When rutile MoO$_{2}$ (P4$_{2}$/mnm, No. 136) is calculated with revPBE, the magnetic moment is 0.67 μ_B/atom.
When Ti3NbSi4 (Pmmm) is calculated with PET-OMAD-S (machine-learned potential), the volume is 14.5 Å^3/atom.
When alpha-quartz SiO2 (P3121) is calculated with GGA-PBEsol, the a is 4.958 Å and the lattice constant c is 5.453 Å. In experiments on it, a = 4.913, c = 5.405 Å (alpha-quartz, powder XRD).
We ran MS2 on LiLaCdP$_{2}$ (lithium lanthanum cadmium phosphide) (Pmmm, No. 47) and found that its DOS within ~0.4 eV of E$_{F}$ is 0.268 states/eV per atom.
We ran GGA-PBE on a (010) slab of CNNb$_{2}$ (Pmmn, No. 59) (6.6 Å film) (remark: doubtful: it includes the strain energy of another functional's geometry) and found that its E$_{surf}$ is 1.32 J/m^2.
We ran DFT-LDA on BiBrCdS$_{2}$ (C2/m, No. 12) and found that its computed energy band gap is 1.52 eV.
When a neutral Ge monovacancy in Ge$_{2}$Si$_{2}$TiV (F222, No. 22) (36-atom cell, from the pure elements) is calculated with GGA-PBEsol, the E$_{f}$ is 1.59 eV.
When CoNiCd$_{2}$Sb$_{8}$ (cobalt nickel cadmium antimonide) (P-1, No. 2) is calculated with LDA (VWN), the DOS within ~0.4 eV of E$_{F}$ is 0.622 states/eV per atom.
When BaN$_{2}$O$_{12}$Si$_{6}$Sr$_{2}$ (P-3, No. 147) is calculated with r2SCAN meta-GGA, the effective mass of electrons is 0.50 m_e.
We ran GGA-PBE on Li4ZnCdCl8 (F-43m) and found that its isotropic aggregate V$_{S}$ is 2.047 km/s and its Debye temperature from elastic constants is 246.4 K.
We ran r2SCAN meta-GGA on substitutional Al on the Sn site in α-OSn (P4/nmm, No. 129) (under -0.75% of biaxial strain in the (001) plane, 1 in 16) (remark: doubtful: it includes the strain energy of another functional's geometry) and found that its ΔE$_{sub}$ is -1.34 eV.
When a sheet of Sn2S3Se (Cm) (4 layers) is calculated with PBE+D3(BJ) (remark: doubtful: the cell may not be fully relaxed), the effective mass of electrons is 0.39 m_e.
When a neutral Mg-on-Cd antisite in Mg$_{2}$CdZnO$_{4}$ (magnesium cadmium zinc oxide) (R-3m, No. 166) (32-atom cell, from the pure elements) is calculated with DFT-LDA (remark: doubtful: it includes the strain energy of another functional's geometry), the E$_{f}$ is -3.12 eV.
We ran r2SCAN meta-GGA on a (100) slab of CeNi$_{2}$GaAs (cerium nickel gallium arsenide) (I4mm, No. 107) (6.1 Å film) and found that its work function φ is 3.91 eV.
We ran DFT-LDA on a two-dimensional (2D) nanosheet of ordered Hf$_{0.5}$Zr$_{0.5}$Se$_{2}$ (C2/m, No. 12) (1 layer) and found that its computed smallest direct gap is 0.247 eV.
We ran GGA-PBEsol on a (111) thin film of Mo (about 8 Å thick) and found that its work function φ is 4.11 eV.
We ran GGA-PBE on Cs$_{4}$SnPb$_{3}$I$_{12}$ (cesium tin lead iodide) (I4/m, No. 87) and found that its effective mass of electrons is 0.19 m_e.
When ordered Si$_{2.5}$Ge$_{0.5}$N$_{4}$ (Pm, No. 6) is calculated with mBJ, the computed widest DOS gap near the Fermi level E$_{F}$ is 5.526 eV and the computed gap between the highest occupied and lowest unoccupied levels is 5.526 eV.
When substitutional S on the F site in PbF$_{2}$ (lead fluoride) (R-3m, No. 166) (under -3% of biaxial strain in the (111) plane, 1 in 16) is calculated with GGA-PBEsol, the M$_{tot}$ per cell is 1 μB and the highest spin magnetic moment among all atomic sites is 0.324 μB.
We ran GGA-PBE on the (001) surface of rock-salt SnSe (Fm-3m) (12.0 Å film) and found that its EA is 3.64 eV. In the lab, SnSe (orthorhombic (GeS-type, Pnma)) shows an electron affinity of 4.03 eV ((100) face, photoemission plus optical absorption).
When a (11-20) slab of ordered AlP$_{0.5}$As$_{0.5}$ (R3m, No. 160) (7.9 Å film) is calculated with PBE+D3(BJ), the ionization potential is 5.56 eV.
When a (100) slab of TiSi (titanium silicide) (Cmmm, No. 65) (10.9 Å film) is calculated with GGA-PBEsol, the E$_{surf}$ is 1.77 J/m^2.
When a neutral P-on-Ga antisite in Ga$_{4}$NP$_{3}$ (P-43m, No. 215) (32-atom cell) is calculated with GGA-PBE (remark: doubtful), the DOS within ~0.4 eV of E$_{F}$ is 0.035 states/eV per atom.
When YSc$_{4}$N$_{5}$ (yttrium scandium nitride) (I4/mmm, No. 139) is calculated with GGA-PBEsol, the DOS within ~0.4 eV of E$_{F}$ is 0.044 states/eV per atom.
When a (11-20) slab of ordered Ga$_{0.5}$Al$_{0.5}$N (P3m1, No. 156) (4.7 Å film) is calculated with PBE+D3(BJ), the computed energy band gap is 1.67 eV.
When a (111) slab of Ni (10.0 Å film) is calculated with GGA-PBEsol, the E$_{surf}$ is 2.31 J/m^2. Experiment gives Ni (Fm-3m) a mean surface energy of 1.86 J/m².
When substitutional Al on the Ge site in Ge$_{2}$Si$_{2}$Ti$_{3}$V (Pmmm, No. 47) (1 in 8) is calculated with r2SCAN meta-GGA, the ΔE$_{sub}$ is -0.05 eV.
When a two-dimensional (2D) nanosheet of BiClTe (P6$_{3}$mc, No. 186) (2 layers) is calculated with r2SCAN+D3(BJ) (remark: doubtful), the EA is 5.82 eV.
We ran HSEsol on the P(O) defect in layered lithium cobalt oxide (site fraction 1/14) and found that its computed gap between the highest occupied and lowest unoccupied levels is 1.546 eV, its M$_{tot}$ per cell is 1 μB and its highest spin magnetic moment among all atomic sites is 0.217 μB.
We ran r2SCAN meta-GGA on a two-dimensional (2D) nanosheet of orthorhombic GeSe (2 layers) and found that its EA is 3.47 eV. As measured, GeSe (Pnma) has an electron affinity of 4.27 eV (ionisation energy less the band gap).
We ran r2SCAN+D3(BJ) on HSi (P-3m1, No. 164) and found that its volume is 15.9 Å^3/atom. Experimentally, it has a volume of 17.15 Å³/atom (diffraction).
When the (010) surface of CdCuGe (Ima2) (12.7 Å film) is calculated with GGA-PBE, the DOS within ~0.2 eV of E$_{F}$ is 0.417 states/eV per atom.